monoclinic Mg15PdGa32O64 (space group C2/m)
functional: HSE
calculated band gap: 2.0 eV

α-HgI2 (space group P42/nmc)
functional: DD-r2SCANH with spin-orbit coupling
calculated band gap: 2.1 eV
experiment: band gap = 2.1 eV (red tetragonal, 300 K)

CsK3Lu4Hf4O16 (space group C2/m)
functional: r²SCAN
calculated band gap: 4.5 eV

orthorhombic MgB2C2 (space group Cmce)
functional: r2SCAN+rVV10
calculated band gap: 1.3 eV

hexagonal HfBe2 (space group P6/mmm)
functional: r²SCAN
calculated band gap: 0.0 eV

YScSe3 (space group Fddd)
functional: r2SCAN+rVV10
calculated band gap: 1.0 eV

rhombohedral GaAlO3 (space group R32)
functional: HSE
calculated band gap: 6.1 eV
experiment: GaAlO3 (alloy, R-3c): band gap = 6.45 eV (film, XPS energy-loss onset)

monoclinic MnTi2O5 (space group C2/c)
functional: HSE
calculated band gap: 2.2 eV

zincblende gallium phosphide
functional: HSE
calculated band gap: 2.2 eV
experiment: band gap = 2.24 eV (p-type)

(C3AsN3F8)3(C3AsN3IF7) (space group P1)
functional: HSE06+D3
calculated band gap: 4.2 eV

orthorhombic Lu2Y2C3 (space group Cmmm)
functional: HSE
calculated band gap: 0.0 eV

TlReO4 (space group I41/a)
functional: HSE
calculated band gap: 4.6 eV

monoclinic LiTiO2F (space group C2/m)
functional: GW (G0W0@r2SCAN)
calculated band gap: 6.0 eV

Cu2O (space group Pn-3m)
functional: HSE06+D3
calculated band gap: 2.1 eV
experiment: band gap = 2.17 eV

monoclinic Sr4AgTa3O12 (space group P2_1/c)
functional: HSE
calculated band gap: 2.3 eV

trigonal MoSeS (molybdenum sulfide selenide) (space group P-3m1)
functional: r2SCAN+rVV10
calculated band gap: 0.8 eV
experiment: MoSeS (Janus 1H monolayer, P3m1): optical gap = 1.75 eV (monolayer, 77 K, photoluminescence)